DFT results

Q: What does DFT (PBE) give for Ba3ZrHf2O9 (P-3m1)?
A: The hole effective mass mh* harmonically averaged over directions is 1.138 m_0.

Q: What does SevenNet-l3i5+D3(BJ) (machine-learned potential) give for MgZn3Te4 (P3m1)?
A: The ΔHf is -0.49 eV per atom.

Q: What does PET-OMat-S (machine-learned potential) give for pucherite (BiVO4)?
A: The atomic volume is 13.8 Å³ per atom.
Experimentally, it has a volume of 13.51 Å³/atom (diffraction).

Q: What does Tersoff (force field) give for Ge5Si (P3m1) (under biaxial strain of +2% in the (0001) plane, other dimensions fixed)?
A: The strain energy Es is 10.71 meV atom⁻¹ and the mean in-plane stress (negative in compression) is 3.706 GPa.

Q: What does DFT (PBEsol) give for TiGeO4 (Pmmm) (remark: doubtful: it includes the strain energy of another functional's geometry)?
A: The ΔHf is -2.41 eV per atom.

Task: estimate the r2SCAN+rVV10 result for TaNbCN (P3m1) (-1.2% isotropic strain within the (0001) plane).
Answer: density of electronic states g(E) within roughly 0.2 eV on either side of the Fermi level 0.538 states/eV per atom

Q: What does r2SCAN+rVV10 give for InGaSeTe (P-6m2) (+1% isotropic strain within the (0001) plane)?
A: The strain energy Es is 1.488 meV atom⁻¹ and the mean in-plane stress (negative in compression) is 0.825 GPa.

Q: What does DFT (PBE) give for V-phase Ti4Ni4Si7?
A: The unit-cell parameter a is 12.57 Å and the unit cell dimension c is 4.949 Å.
In experiments on it, a = 12.575, c = 4.945 Å (Co4Zr4Ge7 type).

Q: What does r2SCAN meta-GGA give for Co2C (Pnnm) (+4.5% shear, axes [001] and [010])?
A: The density of electronic states g(E) within roughly 0.2 eV on either side of the Fermi level is 0.900 states/eV per atom, the strain energy Es is 6.096 meV atom⁻¹ and the τ_shear is 4.845 GPa.

Q: What does DFT (PBE) give for GeSc2Se2Te2 (I-4m2) (ε_[100] = +2.25%, uniaxial)?
A: The calculated minimum direct band gap is 0.385 eV.

Task: estimate the DFT (PBEsol) result for a sheet of CdHgBr4.
Answer: calculated E_gap 2.24 eV

Q: What does rev-vdW-DF2 give for tetragonal PbTiO3 (P4mm)?
A: The hole effective mass mh* harmonically averaged over directions is 0.492 m_0, the Voigt–Reuss–Hill shear modulus is 47.83 GPa, the E_Hill is 119.8 GPa, the second-order elastic constant C11 is 244.4 GPa and the second-order elastic constant C12 is 102.0 GPa.
Measurements on it find a Young's modulus of 81 GPa (298 K), a C11 of 237 GPa (tetragonal) and a C12 of 97 GPa (perovskite, 300 K, Brillouin scattering).

Q: What does PW91 give for W (Fm-3m)?
A: The atomic volume is 16.5 Å³ per atom.
As measured, W (Im-3m) has a volume of 15.85 Å³/atom (298 K, diffraction).

Task: estimate the RPBE result for MgCoTi2O6 (R3) (+3.6% [1-100] uniaxial strain, lateral dimensions fixed).
Answer: largest single-site spin moment (m_max) 2.599 Bohr magnetons

Q: What does GW (G₀W₀@LDA) give for CdI2-type HfS2?
A: The calculated minimum direct band gap is 2.843 eV.

Task: estimate the DFT (PBE) result for GeSnO4 (P2_1/c) (+0.8% isotropic strain within the (001) plane).
Answer: unit-cell parameter a 5.583 Å, cell parameter along the b axis 4.729 Å, unit cell dimension c 5.538 Å, calculated density 6.296 g cm⁻³, average nearest-neighbor distance ⟨dNN⟩ 1.935 Å and shortest Sn nearest-neighbour distance 2.055 Å

Task: estimate the r2SCAN meta-GGA result for Pt4GeSi3 (Pmc2_1) (+2% [010] uniaxial strain, lateral dimensions fixed).
Answer: average nearest-neighbor distance ⟨dNN⟩ 2.435 Å, shortest Ge nearest-neighbour distance 2.498 Å and longest center-to-vertex distance in the Ge coordination polyhedron 2.962 Å

Q: What does DFT (PBEsol) give for Hf2WMo2C5 (R-3m)?
A: The ΔHf is -0.35 eV per atom.

Q: What does DFT (PBEsol) give for CsMnCl3 (R-3m) (+3% [1-100] uniaxial strain, lateral dimensions fixed) (remark: not the ground state)?
A: The largest single-site spin moment (m_max) is 4.428 Bohr magnetons, the strain energy Es is 2.232 meV atom⁻¹ and the applied uniaxial stress (σ > 0 for tension) is 0.978 GPa.

Task: estimate the PET-OMat-S (machine-learned potential) result for LiCl (P63mc).
Answer: atomic volume 20.9 Å³ per atom
Experiment gives LiCl (Fm-3m) a volume of 17.00 Å³/atom (diffraction).

Task: estimate the MS2 result for w-BN (P6_3mc) (remark: doubtful: it includes the strain energy of another functional's geometry).
Answer: ΔE (vs. P63/mmc phase) 32.92 meV atom⁻¹

Task: estimate the DFT (PBE) result for fluorite TiO2.
Answer: calculated minimum direct band gap 1.792 eV
Experiment gives TiO2 (anatase, I41/amd) a smallest direct gap of 3.5 eV.

Q: What does DFT (PBE) give for TiHf2NbSi4 (Pmmm)?
A: The ΔHf is -0.44 eV per atom.

Q: What does DFT (PBE) give for rutile VO2 (FM)?
A: The atomic volume is 9.9 Å³ per atom.
In experiments on VO2 (P42/mnm), the volume is 9.77 Å³/atom (diffraction).